Calculated properties

In6S7 in P2_1/m, [010] axis strained by +1.6%, remaining dimensions unchanged by HSE06 => calculated smallest direct gap 0.877 eV [measured: unstrained In6S7 (P21/m): band gap = 0.93 eV (optical band-edge spectroscopy)]
C6H2Br2N2O in P212121 by r²SCAN+rVV10 => calculated smallest direct gap 2.124 eV
ilmenite-type LiNbO3 in R-3, +5.4% shear, axes [1-100] and [0001] by mBJ => calculated smallest direct gap 4.828 eV [measured: unstrained LiNbO3 (R3c): smallest direct gap = 4.12 eV (optical absorption)]
CaSbAsO6 in P-31m by PBEsol => calculated smallest direct gap 2.843 eV
K2PbCd2Te4 in C2/m, -1% [100] uniaxial strain by LDA => calculated smallest direct gap 1.399 eV
Mg4ZnCdO6 in C2, -1% [010] uniaxial strain by HSE12 => calculated smallest direct gap 4.476 eV
C6H12N4O8Ge in P-1 by HSE06+D3(BJ) (remark: doubtful: the cell isn't fully relaxed) => calculated smallest direct gap 4.941 eV, hole effective mass (harmonic mean over directions) 7.019 mₑ, shear modulus (VRH average) 3.73 GPa, E_VRH 9.77 GPa, ν_VRH 0.309
C14H12N2O4 in P-1 by HSE06+D3 (remark: doubtful: the cell may not be fully relaxed) => calculated smallest direct gap 4.214 eV, hole effective mass (harmonic mean over directions) 5.214 mₑ
HgTe in P3_221 by GW (G0W0 from PBE) => calculated smallest direct gap 1.148 eV [measured: HgTe (zincblende, F-43m): band gap = 0.0 eV (298 K, zero-gap, direct)]
SnCl2F in I4/mmm, at the lattice parameters of PbCl2F by GW (G0W0 from HSE06) => calculated smallest direct gap 4.814 eV
PtCuO2 in P2/m by r²SCAN => calculated smallest direct gap 0.489 eV
TaO2 in I4_1/a, +4.5% shear, axes [110] and [001] by HSEsol (remark: doubtful: the k-points may have missed a band edge, or a crossing of bands) => calculated smallest direct gap 1.494 eV [measured: TaO2 (P42/mnm): band gap = 0.3 eV (film, spectroscopic ellipsometry)]
PbAuF5 in P-1 by PBE0+SOC => calculated smallest direct gap 3.112 eV, shear modulus (VRH average) 7.13 GPa, E_VRH 17.24 GPa, ν_VRH 0.209, longitudinal acoustic velocity (polycrystalline average) 1.900 km/s, transverse acoustic velocity v_T in polycrystalline form 1.153 km/s
RuO4 in C2/c, (001) biaxial strain, ε = -2% by GW (G0W0 from PBEsol) => calculated smallest direct gap 4.743 eV
AgZnNbO4 in I-4 by r²SCAN50 => calculated smallest direct gap 7.753 eV
SrBr2 in R-3m by r²SCAN => calculated smallest direct gap 4.969 eV
LiBaPb3B3N6 in R-3m by DD-r²SCANH => calculated smallest direct gap 2.185 eV
C8H26Ga2N4 in P-1 by HISS => calculated smallest direct gap 5.564 eV
monteponite (CdO), +2.25% [001] uniaxial strain by HSE03 => calculated smallest direct gap 1.831 eV [measured: CdO (Fm-3m): smallest direct gap = 2.29 eV (polycrystal, optical, degenerate n-type, annealed at 1000 C, Burstein-shifted, photocurrent spectroscopy)]
Hg3Ga2O6 in R-3c, on the lattice of Sr3Ga2O6 by HSE06 => calculated smallest direct gap 2.542 eV
Cd2Mg4Se3S3 in P1 by PBEsol => calculated smallest direct gap 1.994 eV
InAlCl6 in C2 by PBEsol+D3(BJ) => calculated smallest direct gap 3.832 eV
CdSe in R3m by HSE06 => calculated smallest direct gap 1.535 eV [measured: CdSe (P63mc): band gap = 1.74 eV (300 K)]
C2H4O2SSe in Pc by DD-PBE0 => calculated smallest direct gap 6.241 eV